DFT results

At the optB88-vdW level, Pd2CuSn in P4/mmm shows a volume per atom of 16 Å³ per atom.
According to TM, C4H6Se2 in Fdd2 has an electron effective mass m* of 1.09 m0.
According to SevenNet-0 (machine-learned potential), SnCd2S2Se in I4mm (+1.5% biaxial strain in the (110) plane) (remark: doubtful: it relaxed to a cell whose proportions differ from the given one's by over 8%) has a strain energy of 2.247 meV atom⁻¹ and an average of the two in-plane principal stresses (tension taken as positive) of 0.975 GPa.
According to HSE06+D3, CSe2 in P4_2/mnm (at a pressure of 2 GPa) has a volume per atom of 26 Å³ per atom.
According to LDA, MgHfNi4 in F-43m has a formation energy per atom of -0.5 eV atom⁻¹.
According to PBEsol, 27H-SiC (under uniaxial strain of +1% in the [11-20] direction) has a volume per atom of 10 Å³ per atom. Measurements on unstrained SiC (R3m) find a volume of 10.36 Å³/atom (diffraction).
At the WC level, Ca3SbBrCl2 in P4/mmm shows a volume per atom of 30 Å³ per atom.
At the SevenNet-0 (machine-learned potential) level, AgCu4NiSn2 in Pm shows an incompressibility of 118 GPa.
According to HSE06, CaGe2O5 in P-1 (at a pressure of 12 GPa) has a unit-cell parameter a of 5.245 angstrom, a lattice parameter b of 5.458 angstrom, a lattice parameter c of 6.715 angstrom, a ρ_calc of 5.221 g/cm^3, a mean NN distance of 1.809 angstrom and a largest Ge–ligand distance in the first coordination shell of 1.938 angstrom. When CaGe2O5 (P-1) is measured, c = 6.862 Å (powder X-ray diffraction, on the paper's own axes). When CaGe2O5 (phase not stated) at ambient pressure is measured, the density is 4.86 g/cm³.
According to PBEsol+DMFT, HfTaV2O6 in R3 (on the lattice of TiTaV2O6) has a max. long-lived d moment (PM state) of 2.627 μB and a largest instantaneous d-shell magnetic moment of 2.796 μB.
According to r2SCAN, Mg3Cu2Pb2P4 in P-3m1 has a density of states within about 0.4 eV of the Fermi energy of 0.146 states/eV per atom.
At the SevenNet-0 (machine-learned potential) level, InGa4Al2N7 in R3m shows an incompressibility of 178 GPa.